Calculated properties

| Crystal | Symmetry | System | Method | Result | experiment |
|---|---|---|---|---|---|
| M-YTaO4 | - | uniaxial [100] strain of +3% | HSE06 | computed lowest direct bandgap 5.981 eV; strain energy Es 6.318 meV atom⁻¹; uniaxial stress (tension positive) 4.971 GPa | unstrained YTaO4 (C2/c): band gap 5.0 eV (transmittance) |
| RbKAuSb | P21/m | - | PBEsol | computed lowest direct bandgap 0.931 eV | - |
| Bi2In2S5O | P1 | -1.5% isotropic strain within the (010) plane | DD-PBE0 | computed lowest direct bandgap 2.341 eV | - |
| NaScPb2O6 | R3 | +0.5% isotropic strain within the (10-10) plane | MS2 | computed lowest direct bandgap 1.175 eV | - |
| Cd2Zn2SeTe3 | Cm | using the Mg2Zn2SeTe3 cell parameters | DD-r2SCANH | computed lowest direct bandgap 1.818 eV | - |
| BaPdO3 | R-3 | - | PBEsol | computed lowest direct bandgap 0.737 eV | - |
| orthorhombic BeSiN2 | Pna21 | +1.6% biaxial strain in (001), no Poisson relaxation | DD-RSH-CAM | computed lowest direct bandgap 7.833 eV | - |
| ZnGeO3 | C2/m | using the ZnSnO3 cell parameters | HSE06 | computed lowest direct bandgap 2.538 eV | - |